Simulation summary

Q: What does GFN1-xTB (tight binding) give for γ-Si3N4 in Fd-3m (+1.5% biaxial strain in the (111) plane)?
A: The mean atomic volume is 9.2 Å3/atom.
As measured, unstrained Si3N4 (P63/m) has a volume of 10.40 Å³/atom (295 K, diffraction).

Q: What does OFR2 give for trigonal NV6 in P-31m, No. 162 (at the lattice parameters of Mn6N)?
A: The average DOS within approximately ±0.2 eV of the Fermi level is 1.201 states/eV per atom.

Q: What does MACE-MPA-0 (machine-learned potential) give for hexagonal Al3FeGa3Zn2 in P-62m, No. 189?
A: The mean atomic volume is 15.1 Å3/atom.

Task: estimate the RPA@r²SCAN result for 2H-TaS2 in P63/mmc.
Answer: structural energy difference relative to the Fmm2 form -5.31 meV/atom

Q: What does HSE06@PBE give for ZrSnSe2S2 in P-4 (at 3 GPa)?
A: The calculated direct band gap is 1.886 eV.

Q: What does DFT (PBEsol) give for Sr2ZrNbO6 in C2/m (remark: without LO-TO splitting)?
A: The highest phonon wavenumber at q = 0 (without LO–TO splitting) is 764 1/cm.

Q: What does PET-OMAD-S (machine-learned potential) give for rhombohedral CdGaSbTe in R3m, No. 160?
A: The B0 is 41 GPa.

Q: What does DFT (PBEsol) give for orthorhombic Co6FeMn5 in Cmmm, No. 65?
A: The formation energy is 0.01 eV atom⁻¹.

Q: What does PET-MAD-S 1.6 (machine-learned potential) give for trigonal rubidium lithium molybdate (RbLiMoO4) in P31c, No. 159 (remark: without LO-TO splitting)?
A: The highest phonon wavenumber at q = 0 (without LO–TO splitting) is 900 1/cm.

Task: estimate the r2SCAN meta-GGA result for orthorhombic GeSi5Sn2 in Ima2, No. 46 (remark: doubtful: the gap is so narrow that the bands may be inverted).
Answer: average electron effective mass 0.19 m_0

Q: What does HSE06 hybrid DFT give for CuGa3 in P42/mnm?
A: The average DOS within approximately ±0.4 eV of the Fermi level is 0.345 states/eV per atom.

Task: estimate the DFT (PBEsol) result for cubic B3CHf4 in Pm-3m, No. 221.
Answer: mean atomic volume 13.3 Å3/atom

Task: estimate the HSE06+D3(BJ) result for orthorhombic CH3Cl3Sn in Pnma, No. 62 (+2.4% shear, axes [001] and [010]).
Answer: average electron effective mass 0.70 m_0

Q: What does LDA+SOC give for tetragonal Al3GaLa2Pd4 in P-4m2, No. 115?
A: The average DOS within approximately ±0.2 eV of the Fermi level is 0.673 states/eV per atom.

Q: What does DFT (PBEsol) give for Mn4NiC2As in P-6m2?
A: The formation energy is -0.02 eV atom⁻¹.

Q: What does DFT-LDA give for tetragonal AlInSe2 in P4/mmm, No. 123?
A: The average DOS within approximately ±0.2 eV of the Fermi level is 0.457 states/eV per atom and the average Fermi velocity is 8.166 10⁵ m/s.